DFT results

formula; space group; theory; remark; result; lab value
Nb3CeO9; No. 46; r2SCAN+U; -; "crystal density 5.12 g/cc; formation energy with respect to competing phases 47 meV/atom"; -
wurtzstannite SnFeCu2S4; -; r²SCAN; -; net magnetic moment μ 0.00 μ_B/atom; -
HgCuCsS2; No. 67; r2SCAN+rVV10; -; E_form -0.65 eV/atom; -
beta-ZnP2; P21/c; r²SCAN; -; net magnetic moment μ 0.00 μ_B/atom; -
Mn2BiLaO6; No. 146; PBE; -; "crystal density 7.46 g/cc; formation energy with respect to competing phases 68 meV/atom; E_coh 5.33 eV/atom; density of states at the Fermi energy 0.12 per eV per atom"; -
FeAgCl5; No. 11; r2SCAN+rVV10; -; E_form -0.85 eV/atom; -
Pb2Li4O3Cl2; No. 12; HSE06; -; net magnetic moment μ 0.00 μ_B/atom; -
AlCoGdLaO6; No. 6; r2SCAN+U; -; "crystal density 7.39 g/cc; formation energy with respect to competing phases 19 meV/atom"; -
CsRbSn2I6; Fm-3m; HSEsol; -; "calculated minimum direct band gap 0.46 eV; crystal density 4.33 g/cc; formation energy with respect to competing phases 27 meV/atom"; Cs0.5Rb0.5SnI3 (alloy, Pnma): band gap = 1.5 eV (film, photoluminescence peak)
Dy4Ba3O9; No. 143; HSE06; 4f levels left out; calculated bandgap energy 4.93 eV; -
PdW3Ta5Se; No. 129; PBE; -; net magnetic moment μ 0.00 μ_B/atom; -
NbUB4; No. 55; r²SCAN; the magnetic order is undecided; "largest atom-resolved magnetic moment 1.66 Bohr magnetons; saturation magnetization 0.36 T; magnitude of the spin polarisation P at the Fermi energy 35 %"; -